GaBAs2 (space group P-4m2) (-3.6% uniaxial strain along [110]) was studied in PET-MAD-S 1.6 (machine-learned potential), where its average volume per atom equals 18 Å^3/atom.
As measured, ScZn (Pm-3m) has a volume of 18.80 Å³/atom (diffraction). B2 ScZn was studied in LDA, where its average volume per atom equals 17 Å^3/atom.
Within GGA-PBE, rock salt hafnium(IV) carbide (at 8 GPa) is found to have an average volume per atom of 12 Å^3/atom.
CdS₃Zn₂ (space group P3m1) was studied in Stillinger-Weber (force field), where its average volume per atom equals 21 Å^3/atom.